Ca5Si3 (I4/mcm): calculated and measured properties

Lattice constant c: calculated: PBE 14.8 Å; PBEsol 14.59 Å | experiment: 14.835 Å
Formation energy: calculated: PBE -0.486 eV/atom; PET-OMat-S (machine-learned potential) -0.49 eV/atom; PBEsol -0.522 eV/atom; LDA -0.521 eV/atom; r2SCAN -0.564 eV/atom; MACE-MPA-0 (machine-learned potential) -0.49 eV/atom | experiment: -442.4 kJ/mol, or -0.5731 eV/atom (formation enthalpy, powder, 298 K, Knudsen effusion mass spectrometry and microbalance); -442 kJ/mol, or -0.573 eV per atom (formation enthalpy, give or take 0.036, at 298 K, from vapour pressures by Knudsen effusion)
Volume: calculated: PBEsol 26.02 Å³/atom; MACE-MPA-0 (machine-learned potential) 26.94 Å³/atom; LDA 25.54 Å³/atom; PET-OMat-S (machine-learned potential) 27.01 Å³/atom; r2SCAN 26.95 Å³/atom; PBE 26.98 Å³/atom | experiment: 27.13 Å³/atom (diffraction)
Lattice constant a: calculated: PBEsol 7.562 Å; PBE 7.638 Å | experiment: 7.64 Å (Cr5B3 type, single crystal); 7.649 Å (diffraction)
Density: calculated: PBEsol 2.265 g/cm³; PBE 2.19 g/cm³; r2SCAN 2.19 g/cm³ | experiment: 2.22 g/cm³ (Cr5B3 type, single crystal, X-ray density)